First-principles data

## Y₂Fe₄SnSi₃ (Amm2, #38)
DFT-HSE06 results
density of states N(E) averaged over approximately EF ± 0.2 eV: 0.241 states/eV per atom
spin polarisation in the vicinity of the Fermi level: -23.78 %
maximum site-projected spin moment: 3.091 μ_B

## HgTe (F-43m), at 2 GPa
Stillinger-Weber (force field) results
cell volume per atom: 32.2 Å³ per atom
experiment: HgTe (F-43m) at ambient pressure: volume = 33.50 Å³/atom (diffraction)

## HfPtAg₂ (I4/mmm, #139), in the HfPtPd₂ lattice
DFT-r2SCAN results
basal-plane resistivity due to electron-phonon scattering at 300 K: 14.27 μΩ-cm
phonon contribution to the c-axis resistivity at 300 K: 33.11 μΩ-cm
electron-phonon coupling parameter: 0.294
electronic mean free path at T = 300 K: 12.32 nm

## Pb₂ScTaO₆ (lead scandium tantalate) (P4/mmm, #123)
DFT-PBEsol results
lowest q = 0 optical phonon frequency ν_opt (minus sign if imaginary): -132.5 cm⁻¹
mean high-frequency relative permittivity: 7.099
directionally averaged long-wavelength refractive index: 2.664
experiment: Pb2ScTaO6 (perovskite): refractive index = 2.489 (single crystal, at 590 nm, prism critical angle)

## V₅Si (Cmmm, #65), under 1.5 GPa
DFT-r2SCAN results
longest V–neighbour distance in the first coordination sphere: 3.114 Å
(V − V0)/V0: -0.736 %

## ZrTiTe₄ (P2/m, #10), biaxially strained by -1.2% in the (100) plane
HSE06+D3(BJ) results
remark: without LO-TO splitting
highest-frequency Γ mode without LO–TO splitting: 290 cm⁻¹

## BaPtO₃ (barium platinate) (C2/m, #12)
DFT-PBEsol results
E_f: -1.61 eV per atom

## AsTeCl (P63mc)
DFT (LDA) results
remark: without LO-TO splitting
highest-frequency Γ mode without LO–TO splitting: 263 cm⁻¹

## Lu₂In₂Se₅S (Cm, #8)
rVV10 results
avg. NN distance at the Lu site (6 neighbors): 2.830 Å

## TiNbNi (I4mm, #107)
vdW-DF3-opt2 results
cell volume per atom: 14.9 Å³ per atom

## KLaS2 (R-3m), +1.5% uniaxial strain along [1-100]
DFT-r2SCAN results
theoretical minimum direct band gap: 3.255 eV

## Sr₂PtCoSi₂ (P4̄m2, #115)
AM05 results
remark: doubtful: it includes the strain energy of another functional's geometry
E_f: -0.62 eV per atom